Computed values

At the DFT (PBEsol) level, cubic F₄K₃Na (space group Pm-3m) shows a theoretical density of 2.566 g/cm^3, a nearest-neighbor distance averaged over all atoms of 2.596 Å, a unit cell dimension a of 5.192 Å, a Na–neighbour distance averaged over the 6 closest atoms of 2.596 Å and a K–neighbour distance averaged over the 6 closest atoms of 2.596 Å.
According to DFT (PBEsol), cubic Cl₃FNa₄ (space group Pm-3m) has a theoretical density of 2.234 g/cm^3, a nearest-neighbor distance averaged over all atoms of 2.723 Å, a unit cell dimension a of 5.446 Å, a Cl–neighbour distance averaged over the 6 closest atoms of 2.723 Å and a F–neighbour distance averaged over the 6 closest atoms of 2.723 Å.
As measured, unstrained AlAs (zincblende, F-43m) has a density of 3.76 g/cm³. According to DFT (PBEsol), zinc-blende AlAs (space group F-43m) (+1.5% biaxial strain in the (110) plane) has a theoretical density of 3.618 g/cm^3, a nearest-neighbor distance averaged over all atoms of 2.468 Å, a minimum first-shell coordination distance d_min of As of 2.468 Å, a largest As–ligand distance in the first coordination shell of 2.485 Å and an ε_⊥ (normal to the (110) plane) of -0.887 %.
At the DFT (PBEsol) level, Y4Se3S (space group Pm-3m) shows a theoretical density of 5.801 g/cm^3, a nearest-neighbor distance averaged over all atoms of 2.817 Å, a unit cell dimension a of 5.634 Å, a S–neighbour distance averaged over the 6 closest atoms of 2.817 Å and a Se–neighbour distance averaged over the 6 closest atoms of 2.817 Å.
At the DFT (PBEsol) level, cubic AlCuRh (space group F-43m) shows a theoretical density of 7.238 g/cm^3, a nearest-neighbor distance averaged over all atoms of 2.433 Å, a unit cell dimension a of 5.620 Å and a ⟨d⟩ from the Rh site to its 4 NNs of 2.433 Å.
According to DFT (PBEsol), tetragonal CMoW (space group I-4m2) has a theoretical density of 13.32 g/cm^3, a nearest-neighbor distance averaged over all atoms of 2.068 Å, a unit cell dimension a of 4.270 Å, a unit-cell parameter c of 7.984 Å and a ⟨d⟩ from the W site to its 3 NNs of 2.108 Å.
As measured, ZnSe (F-43m) has a density of 5.26 g/cm³ (300 K). At the DFT (PBEsol) level, hexagonal zinc selenide (space group P6₃/mmc) shows a theoretical density of 6.493 g/cm^3, a nearest-neighbor distance averaged over all atoms of 2.643 Å, a unit cell dimension a of 3.748 Å, a unit-cell parameter c of 6.068 Å and a minimum Zn–neighbor distance d_min of 2.643 Å.
According to DFT (PBEsol), trigonal bismuth oxysulfide (space group P-3m1) has a theoretical density of 8.798 g/cm^3, a nearest-neighbor distance averaged over all atoms of 2.458 Å, a unit cell dimension a of 3.942 Å, a unit-cell parameter c of 6.762 Å and a ⟨d⟩ from the Bi site to its 4 NNs of 2.366 Å.
According to DFT (PBEsol), trigonal As₂BaCa₂ (space group P-3m1) has a theoretical density of 3.823 g/cm^3, a nearest-neighbor distance averaged over all atoms of 3.022 Å, a unit cell dimension a of 4.838 Å, a unit-cell parameter c of 7.869 Å and a ⟨d⟩ from the Ca site to its 4 NNs of 2.948 Å.
According to DFT (PBEsol), ZrSb (space group Fm-3m) has a theoretical density of 7.328 g/cm^3, a nearest-neighbor distance averaged over all atoms of 2.890 Å, a unit cell dimension a of 5.779 Å and a ⟨d⟩ from the Sb site to its 6 NNs of 2.890 Å.
According to DFT (PBEsol), rhombohedral AlInN₂ (space group R3m) has a theoretical density of 5.468 g/cm^3, a nearest-neighbor distance averaged over all atoms of 1.951 Å, a unit cell dimension a of 3.301 Å, a unit-cell parameter c of 16.39 Å and a ⟨d⟩ from the In site to its 4 NNs of 2.117 Å.
According to DFT (PBEsol), tetragonal C₃NbTaV (space group I4mm) has a theoretical density of 9.623 g/cm^3, a nearest-neighbor distance averaged over all atoms of 2.128 Å, a unit cell dimension a of 3.084 Å, a unit-cell parameter c of 13.09 Å and a ⟨d⟩ from the V site to its 6 NNs of 2.169 Å.
When LaIr3B2 (P6/mmm) is measured, a = 5.543, c = 3.116 Å (diffraction). At the DFT (PBEsol) level, LaIr3B2 (space group P6/mmm) shows a theoretical density of 14.97 g/cm^3, a nearest-neighbor distance averaged over all atoms of 2.362 Å, a unit cell dimension a of 5.541 Å, a unit-cell parameter c of 3.075 Å and a ⟨d⟩ from the Ir site to its 4 NNs of 2.219 Å.
According to DFT (PBEsol), tetragonal CsF₂K (space group P4/mmm) has a theoretical density of 3.750 g/cm^3, a nearest-neighbor distance averaged over all atoms of 2.847 Å, a Cs–neighbour distance averaged over the 6 closest atoms of 2.854 Å and a K–neighbour distance averaged over the 6 closest atoms of 2.854 Å.
At the DFT (PBEsol) level, InAl2P3 (space group Imm2) shows a theoretical density of 3.302 g/cm^3, a nearest-neighbor distance averaged over all atoms of 2.390 Å, a unit cell dimension a of 3.958 Å, a unit-cell parameter b of 11.87 Å, a unit-cell parameter c of 5.601 Å and a ⟨d⟩ from the In site to its 4 NNs of 2.533 Å.
According to DFT (PBEsol), hexagonal In₂Ni₃Sn (space group P-6m2) has a theoretical density of 8.659 g/cm^3, a nearest-neighbor distance averaged over all atoms of 2.603 Å, a unit cell dimension a of 5.220 Å, a unit-cell parameter c of 4.262 Å and a ⟨d⟩ from the Sn site to its 6 NNs of 2.605 Å.
As measured, unstrained In (face-centred tetragonal, I4/mmm) has a density of 7.29 g/cm³ (293 K, X-ray diffraction). According to DFT (PBEsol), tetragonal indium (space group I4/mmm) (under uniaxial strain of +1% in the [100] direction) has a theoretical density of 7.451 g/cm^3, a nearest-neighbor distance averaged over all atoms of 3.276 Å and an average lateral strain of -0.511 %.
Measurements on unstrained BP (sphalerite, F-43m) find a density of 2.97 g/cm³ (theoretical (X-ray) density). According to DFT (PBEsol), zinc-blende boron phosphide (space group F-43m) (under biaxial strain of +2.4% in the (001) plane) has a theoretical density of 2.894 g/cm^3, a nearest-neighbor distance averaged over all atoms of 1.983 Å, a minimum first-shell coordination distance d_min of B of 1.983 Å, a largest B–ligand distance in the first coordination shell of 1.983 Å and an ε_⊥ (normal to the (001) plane) of -1.137 %.
According to DFT (PBEsol), cubic RuSi₂W (space group Fm-3m) has a theoretical density of 10.77 g/cm^3, a nearest-neighbor distance averaged over all atoms of 2.575 Å, a unit cell dimension a of 5.947 Å and a ⟨d⟩ from the Si site to its 8 NNs of 2.575 Å.
According to DFT (PBEsol), tetragonal PbSnTe₂ (space group P4/mmm) has a theoretical density of 7.487 g/cm^3, a nearest-neighbor distance averaged over all atoms of 3.181 Å, a Pb–neighbour distance averaged over the 6 closest atoms of 3.182 Å and a Sn–neighbour distance averaged over the 6 closest atoms of 3.182 Å.
In experiments on In3Y (Pm-3m), a = 4.592 Å (experimental value quoted from Havinga et al. 1970). At the DFT (PBEsol) level, AuCu3-type In₃Y shows a theoretical density of 7.554 g/cm^3, a nearest-neighbor distance averaged over all atoms of 3.229 Å, a unit cell dimension a of 4.567 Å and a ⟨d⟩ from the In site to its 12 NNs of 3.229 Å.
At the DFT (PBEsol) level, HfW3Al2C2 (space group P3m1) shows a theoretical density of 12.22 g/cm^3, a nearest-neighbor distance averaged over all atoms of 2.288 Å, a unit cell dimension a of 3.053 Å, a unit-cell parameter c of 13.60 Å and a ⟨d⟩ from the Hf site to its 3 NNs of 2.207 Å.
Experimentally, CuAlO2 (P63/mmc) has a = 2.863, c = 11.314 Å. Experimentally, CuAlO2 (delafossite, R-3m) has a density of 5.06 g/cm³. According to DFT (PBEsol), 2H-cuprous aluminate (space group P6₃/mmc) has a theoretical density of 5.134 g/cm^3, a nearest-neighbor distance averaged over all atoms of 1.867 Å, a unit cell dimension a of 2.848 Å, a unit-cell parameter c of 11.28 Å and a ⟨d⟩ from the Al site to its 6 NNs of 1.907 Å.
At the DFT (r2SCAN) level, hexagonal Ag₂TaTi (space group P-6m2) shows a theoretical density of 10.70 g/cm^3, a nearest-neighbor distance averaged over all atoms of 2.839 Å, a unit cell dimension a of 2.839 Å, a unit-cell parameter c of 9.887 Å and a ⟨d⟩ from the Ag site to its 12 NNs of 2.902 Å.
In experiments on BaCd2Sb2 (P-3m1), a = 4.77, c = 8.08 Å (single crystal, single-crystal X-ray diffraction). At the DFT (PBEsol) level, trigonal BaCd₂Sb₂ (space group P-3m1) shows a theoretical density of 6.396 g/cm^3, a nearest-neighbor distance averaged over all atoms of 2.995 Å, a unit cell dimension a of 4.771 Å, a unit-cell parameter c of 7.977 Å and a ⟨d⟩ from the Sb site to its 4 NNs of 2.901 Å.
At the DFT (PBEsol) level, tetragonal Mg₄Sc (space group I4/m) shows a theoretical density of 2.086 g/cm^3, a nearest-neighbor distance averaged over all atoms of 3.076 Å, a unit cell dimension a of 6.929 Å, a unit-cell parameter c of 4.714 Å and a ⟨d⟩ from the Mg site to its 12 NNs of 3.178 Å.
Experiment gives unstrained K2Te (fluorite, Fm-3m) a density of 2.52 g/cm³ (pycnometric). At the DFT (r2SCAN) level, antifluorite potassium telluride (under uniaxial strain of +1% in the [001] direction) shows a theoretical density of 2.482 g/cm^3, a nearest-neighbor distance averaged over all atoms of 3.550 Å, a minimum first-shell coordination distance d_min of K of 3.550 Å, a largest K–ligand distance in the first coordination shell of 3.550 Å and an average lateral strain of -0.284 %.
As measured, unstrained ZrN (cubic, Fm-3m) has a density of 7.32 g/cm³ (293 K). According to DFT (PBEsol), rock-salt ZrN (space group Fm-3m) (+1.2% biaxial strain in the (001) plane) has a theoretical density of 7.270 g/cm^3, a nearest-neighbor distance averaged over all atoms of 2.265 Å, a minimum first-shell coordination distance d_min of N of 2.265 Å, a largest N–ligand distance in the first coordination shell of 2.303 Å and an ε_⊥ (normal to the (001) plane) of -0.477 %.
According to DFT (PBEsol), trigonal CdS₃Zn₂ (space group P3m1) has a theoretical density of 4.473 g/cm^3, a nearest-neighbor distance averaged over all atoms of 2.348 Å, a unit cell dimension a of 3.885 Å, a unit-cell parameter c of 9.635 Å and a ⟨d⟩ from the Cd site to its 4 NNs of 2.484 Å.
According to DFT (PBEsol), trigonal Br₂ClCs₃ (space group P-3m1) has a theoretical density of 4.460 g/cm^3, a nearest-neighbor distance averaged over all atoms of 3.603 Å, a unit cell dimension a of 5.925 Å, a unit-cell parameter c of 7.273 Å, a Cl–neighbour distance averaged over the 8 closest atoms of 3.619 Å and a Br–neighbour distance averaged over the 8 closest atoms of 3.638 Å.
At the DFT (PBEsol) level, tetragonal HfN₂Ti (space group P4/mmm) shows a theoretical density of 10.11 g/cm^3, a nearest-neighbor distance averaged over all atoms of 2.183 Å, a Ti–neighbour distance averaged over the 6 closest atoms of 2.186 Å and a Hf–neighbour distance averaged over the 6 closest atoms of 2.186 Å.
At the DFT (r2SCAN) level, cubic Ag₂Sn (space group Fm-3m) shows a theoretical density of 8.193 g/cm^3, a nearest-neighbor distance averaged over all atoms of 2.803 Å, a unit cell dimension a of 6.472 Å and a ⟨d⟩ from the Ag site to its 4 NNs of 2.803 Å.